First-principles data

Nb2V2Si3 (C2/m); PBEsol; ΔEf -0.41 eV atom⁻¹
NiAs-type scandium monotelluride (P63/mmc), under biaxial strain of -1.5% in the (10-10) plane; PBEsol; mean atomic volume 24.1 Å^3/atom
NiCu2Al4 (Cmmm); MACE-MPA-0 (machine-learned potential); ΔEf -0.32 eV atom⁻¹
TiZrAl4 (F-43m); RPA@r²SCAN; ΔEf -0.45 eV atom⁻¹
LiScRhPt (F-43m), on the lattice of MgScRhPt; PBEsol; DOS within ~0.2 eV of EF 0.338 states/eV per atom; average band velocity magnitude at EF 7.596 10⁵ m/s; polycrystalline shear modulus in the Voigt-Reuss-Hill approximation 35.40 GPa; aggregate Young's modulus Y (VRH) 94.42 GPa; c11 123.6 GPa; c12 79.89 GPa
double perovskite Cs2NaSmCl6; WC; magnetic moment per atom 0.50 μB per atom
Ti2SiMoC4 (C2/m); rMS-RPBEl (remark: doubtful: it includes the strain energy of another functional's geometry); ΔEf -0.24 eV atom⁻¹
V4TaIr5 (P4/mmm); MACE-MPA-0 (machine-learned potential); mean atomic volume 14.3 Å^3/atom
Co3Cu5 (P4mm); r2SCAN; magnetic moment per atom 0.69 μB per atom
X2-yttrium oxyorthosilicate, under biaxial strain of -1% in the (001) plane; r2SCAN; mean atomic volume 13.2 Å^3/atom; vs expt.: unstrained Y2SiO5 (C2/c): volume 13.32 Å³/atom (diffraction)
Ca3V2O7 (I4/mmm); PBEsol; mean atomic volume 11.2 Å^3/atom
La4IrRh3Au2 (Cm), +1.5% strain applied along the [100] axis; r²SCAN+SOC; calculated Eg 0.00 eV
TiPdAu (I4mm), -3% strain applied along the [110] axis; r2SCAN; cell length a 3.307 Å; c-axis lattice parameter 8.666 Å; ρ_calc 12.31 g/cm³; avg. NN distance rNN 2.673 Å; shortest Pd nearest-neighbour distance 2.648 Å; longest Pd–X distance (X = first-shell neighbor) 3.025 Å
BaGa2GeO6 (R-3); PBEsol; effective mass of electrons 0.35 mₑ
Cs6OSe2 (P-3m1), lattice parameters set to Rb6OSe2 values; MVS; calculated Eg 2.92 eV
NiCu3InBi (P3m1); PET-OMat-S (machine-learned potential) (remark: doubtful: it relaxed to a cell whose proportions differ from the given one's by over 8%); lowest zone-centre optic mode frequency (negative when imaginary) 56.31 1/cm
CaSbO3 (R-3), under +4.5% shear between [11-20] and [0001]; PBEsol; calculated Eg 1.43 eV
Nb2V3N5 (P-6m2); SevenNet-l3i5 (machine-learned potential); ΔEf -0.90 eV atom⁻¹
CaY2ZrO6 (R3); PBEsol (remark: doubtful); hole eff. mass (directional harmonic avg.) 2.682 mₑ
Co4Al3Ge (P4/mmm), pressurized to 10 GPa; PBEsol+DMFT; highest long-lived on-site d-electron moment in the paramagnetic (PM) phase 0.262 μ_B; largest instantaneous d-shell magnetic moment 1.322 μ_B; quasiparticle mass enhancement 1.467
BaIn4Sb2 (C2/m); PET-OMAD-S (machine-learned potential); mean atomic volume 29.9 Å^3/atom
In3PBi2 (P4/mmm); MS-PBEl; ΔEf 0.16 eV atom⁻¹
WV2S4Se2 (P3m1); HSE06+D3(BJ); DOS within ~0.2 eV of EF 0.050 states/eV per atom; degree of spin polarisation around EF 19.98 %; max. atomic spin moment ms 1.177 μ_B
LaLuH2O2S2 (Pm); HSE06; ΔEf -2.18 eV atom⁻¹